Simulation summary

AuK2Cs3As2(11-20) surface (No. 166), 11.9 Å film / HSE06 hybrid DFT / calculated electronic band gap 0.72 eV
Co3Zr2Si5 (No. 15) / WC / density of states N(E) averaged over approximately EF ± 0.4 eV 0.366 states/eV per atom / spin polarization near EF -0.99 % / maximum atom-resolved spin moment 0.172 Bohr magnetons
Zr3Hf2C2N3(110) surface (No. 139), 6.9 Å film / DFT (PBEsol) / E_vac − EF 2.80 eV
Zr4NS (No. 109) / DFT (PBEsol) / V/N 18.1 Å3/atom
Cr23C6 (No. 225) / MS-B86bl (remark: doubtful: it includes the strain energy of another functional's geometry) / formation enthalpy 0.06 eV atom⁻¹; vs measured: formation enthalpy = -289.9 kJ/mol (298 K, adiabatic oxygen combustion calorimetry)
Al2Ga8Zn (No. 123), neutral aluminum vacancy (V_{Al}), 33-atom cell / r2SCAN meta-GGA / average outward breathing displacement of the defect's nearest neighbours -0.072 angstrom / maximum host-atom displacement 0.108 angstrom
tellurium (No. 152), substitutional copper atom (Cu_{Te}), 1 in 27 / r2SCAN meta-GGA / c-axis length 5.778 angstrom / mean distance between the dopant and its 2 nearest neighbours 2.655 angstrom / ΔV_atom/V_atom -3.996 %
Ge5Se2Te3 (No. 8), neutral germanium vacancy (V_{Ge}) (site 5 of 5), 30-atom cell, from the pure elements / WC (remark: doubtful: it includes the strain energy of another functional's geometry) / formation energy 0.79 eV
PtNbGe(010) surface (No. 62), 7.9 Å film / r2SCAN+SOC / E_vac − EF 4.49 eV
Y3Sb2Te, thin (10-10)-oriented layer, about 11 Å thick ({211} on the underlying cubic axes) / HSE06 hybrid DFT / E_vac − EF 3.90 eV
Zr2Rh2SbAs (P-4m2) / PET-MAD-S 1.6 (machine-learned potential) / V/N 19.8 Å3/atom
Ag4AuPd (No. 12) / PET-OMat-S (machine-learned potential) / minimum optical phonon frequency ω_min at the Γ point (imaginary modes negative) 80.46 cm^-1
VHf2C3(110) surface (No. 139), 6.7 Å film / DFT (PBEsol) / E_vac − EF 3.73 eV
FeMnTa2(110) surface (No. 123), 8.6 Å film / r2SCAN meta-GGA / E_vac − EF 4.69 eV
Cu4HfY (No. 123) / SevenNet-l3i5 (machine-learned potential) / bulk modulus B 109 GPa
In6Pt4Ba (No. 187), aluminum dopant on an indium site (Al_{In}) (12-fold site), 1 in 18 / r2SCAN+SOC (remark: doubtful: it includes the strain energy of another functional's geometry) / substitutional energy -0.16 eV